| Compound | Symmetry | Case | Functional | Remark | Result | observed |
|---|---|---|---|---|---|---|
| CaLaCo₄As₄ | P4/mmm, No. 123 | - | HSE06 hybrid DFT | doubtful: it includes the strain energy of another functional's geometry | ΔE_f -0.62 eV atom⁻¹ | - |
| Ag2CuAsS4 | I-4 | Pb substituting for Ag (site 1 of 2), 1 in 8 | r2SCAN meta-GGA | - | substitution energy E_sub 0.64 eV | - |
| CuAl2-type In2Cu | I4/mcm | - | DFT-LDA | - | N(E) within ~0.4 eV of E_F 0.373 states/eV per atom | - |
| Ca₅Se₄Te | I4/m, No. 87 | (001)-oriented surface, 11.9-Å-thick slab | DFT (PBEsol) | - | specific surface energy 0.39 J/m^2 | - |
| Ta₂MnCuPt₁₂ | I4/mmm, No. 139 | - | SevenNet-0 (machine-learned potential) | - | arithmetic mean of the Voigt and Reuss shear moduli 47.20 GPa; VRH-averaged elastic modulus E 132.7 GPa; largest normal-mode wavenumber at the simulation cell's Brillouin-zone center 163.4 cm^-1; alloy formation enthalpy from the P4/mmm parent compounds TaMnPt₆ and TaCuPt₆ -0.980 meV per atom; Voigt-Reuss-Hill Poisson ratio ν_VRH 0.405; isotropic aggregate V_P 3.965 km/s | - |
| NaAgC₂ | P4/mmm, No. 123 | (110)-oriented surface, 15.8-Å-thick slab | HSE06 hybrid DFT | - | theoretical min. direct gap 2.999 eV | - |
| SnGeSeTe | R3m, No. 160 | (112̄0)-oriented surface, 8.4-Å-thick slab | DFT (PBEsol) | - | ionisation energy 4.68 eV | - |
| In₂MnTeO₈ | Cmmm, No. 65 | Tl(In) center, 12.5% Tl doping | DFT (PBEsol) | - | total magnetic moment per cell 12 μB; largest local spin magnetic moment μ_spin 2.503 μB | - |
| Mn₇P₄ | P6̄m2, No. 187 | - | OFR2 | doubtful: it includes the strain energy of another functional's geometry | ΔE_f -0.51 eV atom⁻¹ | - |
| VRh | Cmmm, No. 65 | (100)-oriented surface, 8.6-Å-thick slab | HISS | - | theoretical electronic band gap 0.00 eV | - |
| HfTeSe₄ | - | Br(Se) center (next to 2 Hf and 1 Te) in a sheet, 1/24 substitution | HSE06 hybrid DFT | - | work function Φ 4.67 eV | - |
| Zr₅Te₄ | I4/m, No. 87 | - | DFT (PBEsol) | - | average volume per atom 24.3 Å^3/atom | volume 24.74 Å³/atom (293 K, diffraction) |